Simulation summary

PET-OMat-S (machine-learned potential) predicts that orthorhombic Pd5ZnTa4 (Cmmm) has a minimum optical phonon frequency ω_min at the Γ point (imaginary modes negative) of 68.02 1/cm.

DFT (r2SCAN) gives hexagonal vanadium metal (P6/mmm) a near-Fermi-level density of states (DOS, window half-width ≈ 0.2 eV) of 1.135 states/eV per atom, an average v_F of 3.564 10⁵ m/s, a directionally averaged bare plasma frequency of 6.034 eV, a Drude plasma frequency for light polarized in the basal plane of 4.952 eV, a Drude plasma energy ħω_p along the c axis of 7.758 eV and a ρ × λ (directional average) of 5.891 10⁻¹⁶ Ω m². When V (Im-3m) is measured, the plasma energy is 5.2 eV and the plasma energy is 5.16 eV (Drude fit by eye to infrared optical constants).